DFT results

Within PET-OMAD-S (machine-learned potential), GaTi₃B [Cmcm] is found to have a bulk modulus of 126 GPa. Within SevenNet-0 (machine-learned potential), Bi₂TlAl [I4̄2d] is found to have a bulk modulus of 29 GPa. Within PBEsol, ScIr3Al2 [P4/mmm] is found to have a bulk modulus of 222 GPa. Within HSE06, AuSnSb [F-43m] is found to have a bulk modulus of 73 GPa. MgCaTe₂ [R3̄m] was studied in PET-OMAD-S (machine-learned potential), where its bulk modulus equals 46 GPa. ordered Hf₀.₅Zr₀.₅Ge [P4/mmm] was studied in LDA, where its bulk modulus equals 130 GPa. AlSc₂N₃ [C2/m] was studied in PET-OMAD-S (machine-learned potential), where its bulk modulus equals 211 GPa. Within PBEsol, Cd₂Hg₂Ba₃As₄ [P3̄m1] is found to have a bulk modulus of 46 GPa. Within HSE03, ZnTlAs3O6 [R3] is found to have a bulk modulus of 19 GPa. Ga₂In₂TeS₅ [Cm] was studied in rVV10, where its bulk modulus equals 35 GPa. Al₅Ta₃ [Cmmm] was studied in PBEsol, where its bulk modulus equals 149 GPa. Within HSE06, FeCoScGe₂ [I4̄m2] is found to have a bulk modulus of 153 GPa. VCo3Te4 [P-43m] was studied in PET-OMat-S (machine-learned potential), where its bulk modulus equals 32 GPa. GeSi₂C₂Sn [I4̄m2] was studied in PET-OMat-S (machine-learned potential), where its bulk modulus equals 113 GPa. Within PBEsol, Sn₃P₄ [P4̄3m] is found to have a bulk modulus of 43 GPa. Experimentally, MnCaSi2O6 (C2/c) has a bulk modulus of 97.3 GPa (single crystal, high-pressure single-crystal X-ray diffraction). Within PBEsol, MnCaSi₂O₆ [R3̄] is found to have a bulk modulus of 89 GPa. Within PBEsol, Mg2Zn2STe3 [Cm] is found to have a bulk modulus of 46 GPa. Within SevenNet-l3i5 (machine-learned potential), BiGa₂Cs₂AsO [Cm] is found to have a bulk modulus of 11 GPa. AlLu₂ScO₆ [C2/m] was studied in MACE-MPA-0+D3(BJ) (machine-learned potential), where its bulk modulus equals 177 GPa. PtIr₂Ti₃ [P4/mmm] was studied in HSE06, where its bulk modulus equals 240 GPa. RhAuS₂ [R3̄m] was studied in PBEsol, where its bulk modulus equals 121 GPa. Within PBEsol, ScHf₂N [P6₃/mmc] is found to have a bulk modulus of 126 GPa. Within MACE-MPA-0 (machine-learned potential), NaCsPH [P3m1] is found to have a bulk modulus of 16 GPa. Within PBEsol, NbNa₃Se₄ [I4̄3m] is found to have a bulk modulus of 23 GPa. Within PBEsol, NbHfSi₂As₂ [P4mm] is found to have a bulk modulus of 150 GPa. CuAg [P4/mmm] was studied in AM05, where its bulk modulus equals 135 GPa. Within PBEsol, AgCuTl2S4 [I-4] is found to have a bulk modulus of 62 GPa. Within PBEsol, In₂LiPS₂ [I4̄m2] is found to have a bulk modulus of 46 GPa. PdV₂C [R3m] was studied in PET-OMat-S (machine-learned potential), where its bulk modulus equals 190 GPa. Within HSE06, Ge3Si2C [P3m1] is found to have a bulk modulus of 98 GPa. Al₄NPAs₂ [P4̄2m] was studied in GFN1-xTB (tight binding), where its bulk modulus equals 72 GPa. ordered GeS₀.₆Te₀.₄ [C2/m] was studied in PBEsol, where its bulk modulus equals 57 GPa.